KLaNi4Si4 in P4/mmm; DFT (r2SCAN); B_0 41 GPa
Sc2Hf2N in P4/mmm; DFT (r2SCAN); B_0 118 GPa
scheelite-type rubidium perrhenate; r²SCAN+rVV10; B_0 27 GPa; vs experiment: bulk modulus 19.5 GPa (synchrotron powder XRD in a diamond-anvil cell)
Mn6Fe4Ge5Si in Amm2; DFT (r2SCAN); B_0 117 GPa
Sc3ZrGaSi2Te in Cmcm; r²SCAN+rVV10; B_0 77 GPa
Sc4C3 in I-43d; r²SCAN+rVV10; B_0 122 GPa; vs experiment: bulk modulus 157 GPa
Ba4Ni4SiO3(PO4)(P2O7)3 in P1; r²SCAN+U; B_0 61 GPa
Ba31O30(OH)Br in I4mm; DFT (r2SCAN); B_0 66 GPa
Y3Mn4Fe4ScO16 in P1; DFT (r2SCAN); B_0 146 GPa
Hf8O15 in P1; DFT (r2SCAN); B_0 208 GPa
BaSr4Zn2HfN6 in P4/nmm; DFT (PBEsol); B_0 79 GPa
MoBS3 in P-3m1; r²SCAN+rVV10; B_0 58 GPa
Y5Sn4 in Pnma; DFT (PBEsol); B_0 66 GPa
K2Au2TiTe4 in C222; r²SCAN+rVV10; B_0 29 GPa
TiTaS in Pmm2; DFT (r2SCAN); B_0 112 GPa
Y2Sc3Ru4 in I4/mmm; DFT (r2SCAN); B_0 97 GPa